Within G0W0@r²SCAN, Ba2SrSb2 (space group P21/c, #14) is found to have a calculated Eg (G0W0, target gap for shifting the spectrum) of 2.10 eV and a calculated Eg (G0W0) of 2.10 eV. MgCd2ZnSe4 (space group I-4, #82) was studied in G0W0@r²SCAN, where its calculated Eg (G0W0, target gap for shifting the spectrum) equals 2.58 eV and its calculated Eg (G0W0) equals 2.58 eV. Cd4BeTe5 (space group I-4) was studied in G0W0@r²SCAN, where its calculated Eg (G0W0, target gap for shifting the spectrum) equals 2.22 eV and its calculated Eg (G0W0) equals 2.22 eV. InGa3N4 (space group Cm, #8) was studied in G0W0@r²SCAN, where its calculated Eg (G0W0, target gap for shifting the spectrum) equals 2.34 eV and its calculated Eg (G0W0) equals 2.34 eV. Experimentally, InGa3N4 (alloy, P63mc) has a band gap of 2.55 eV (film, 105 nm, 295 K, optical transmission).